Sr9Pb3O2 (P-3m1) | DFT-HSE06 | theoretical smallest direct gap 0.33 eV
Ag2HgSnTe3S (Cm) | DFT-HSE06 | theoretical smallest direct gap 0.56 eV
AgCuInGaTe4 (I-4) | DFT-HSE06 | theoretical smallest direct gap 1.11 eV
SrGa2Sb2O7 (R32) | DFT-r2SCAN | theoretical smallest direct gap 3.80 eV
Mg2GaAsN4 (Pmn21) | DFT-HSE06 | theoretical smallest direct gap 3.59 eV | theoretical band gap with SOC 3.59 eV | calculated density 4.41 g/cm3 | E_compound − E_competing phases 12 meV/atom
orthorhombic ZnAs | DFT-HSE06 | theoretical smallest direct gap 1.39 eV | theoretical band gap with SOC 0.90 eV [observed: band gap 0.9 eV (diffuse reflectance)]
ordered Mg0.75Zn0.25Te (P-43m) | DFT-HSE06 | theoretical smallest direct gap 2.82 eV | theoretical band gap with SOC 2.53 eV
KAuSe (Cmcm) | DFT-HSE06 | theoretical smallest direct gap 3.15 eV
K2TlGdI6 (P2_1/c) | DFT-HSE06 | theoretical smallest direct gap 3.54 eV | theoretical band gap with SOC 3.16 eV
Al4SiC4 (Pnma) | DFT-HSE06 | theoretical smallest direct gap 2.07 eV [observed: Al4SiC4 (hexagonal wurtzite-type Al4SiC4, P63mc): smallest direct gap 3.2 eV (phase modulated spectroscopic ellipsometry)]
BaCaSn (Pnma) | DFT-HSE06 | theoretical smallest direct gap 0.69 eV | calculated density 4.28 g/cm3 | E_compound − E_competing phases -60 meV/atom
cation-ordered orthorhombic ZnTiN2 | HSE06+D3 | theoretical smallest direct gap 4.05 eV | calculated density 5.04 g/cm3 | E_compound − E_competing phases 26 meV/atom
scheelite ZrGeO4 | DFT-HSE06 | theoretical smallest direct gap 5.93 eV
orthorhombic Cr2Mo3O12 | r²SCAN+U | theoretical smallest direct gap 2.96 eV
CdGaPS (R3m) | DFT-r2SCAN | theoretical smallest direct gap 1.66 eV
Sr6Y2Al4O15 (C2) | DFT-HSE06 | theoretical smallest direct gap 5.80 eV
α-HgS | DFT-HSE06 | theoretical smallest direct gap 2.26 eV [observed: band gap 2.0 eV (α (cinnabar, hexagonal))]
antiperovskite Mg3SbN | DFT-r2SCAN | theoretical smallest direct gap 1.36 eV [observed: Mg3SbN (Pm-3m): smallest direct gap 1.3 eV (film, 295 K, optical absorption onset)]
Cu2MgSnSe4 (I-4) | DFT-HSE06 | theoretical smallest direct gap 1.10 eV | calculated density 5.00 g/cm3 | E_compound − E_competing phases -2 meV/atom [observed: Cu2MgSnSe4 (tetragonal, I-42m): density 5.188 g/cm³ (polycrystal, directly measured)]
CuZn2GaTe4 (I-42m) | HSEsol | theoretical smallest direct gap 1.74 eV | theoretical band gap with SOC 1.47 eV | calculated density 5.89 g/cm3 | E_compound − E_competing phases 3 meV/atom
Cd3Te2Se (Cc) | DFT-HSE06 | theoretical smallest direct gap 1.46 eV | theoretical band gap with SOC 1.22 eV
FeSi-type RuSi (P2_13) | DFT-HSE06 | theoretical smallest direct gap 0.83 eV | theoretical band gap with SOC 0.65 eV [observed: band gap 0.31 eV (activated resistivity), band gap 0.26 eV (electrical transport)]
Ga2AlAsTe3 (Cm) | DFT-HSE06 | theoretical smallest direct gap 0.77 eV | theoretical band gap with SOC 0.67 eV | calculated density 5.12 g/cm3 | E_compound − E_competing phases 33 meV/atom
Cs3AuO (P63/mmc) | DFT-HSE06 | theoretical smallest direct gap 2.44 eV
Lu3CuGeSe7 (P6_3) | DFT-HSE06 | theoretical smallest direct gap 1.91 eV
layered Li2MnO3 (C2/m) | DFT-HSE06 | theoretical smallest direct gap 4.21 eV [observed: band gap 2.17 eV (powder, diffuse reflectance)]
Ho6WO12 (R-3) | DFT-HSE06 (remark: 4f levels left out) | theoretical smallest direct gap 4.67 eV | theoretical band gap with SOC 4.49 eV
NaV2O4 (C2/c) | r²SCAN+U | theoretical smallest direct gap 0.48 eV
La3ScO6 (Ia-3) | DFT-HSE06 | theoretical smallest direct gap 4.21 eV | theoretical band gap with SOC 3.96 eV | calculated density 5.60 g/cm3 | E_compound − E_competing phases 108 meV/atom
AuSbF6 (R-3) | PBE0 | theoretical smallest direct gap 3.43 eV | calculated density 4.63 g/cm3 | E_compound − E_competing phases 24 meV/atom
knorringite (Mg3Cr2Si3O12) | DFT-HSE06 | theoretical smallest direct gap 5.60 eV
Cd3Ti2O7 (Cmc21) | DFT-HSE06 | theoretical smallest direct gap 3.61 eV | calculated density 6.48 g/cm3 | E_compound − E_competing phases 43 meV/atom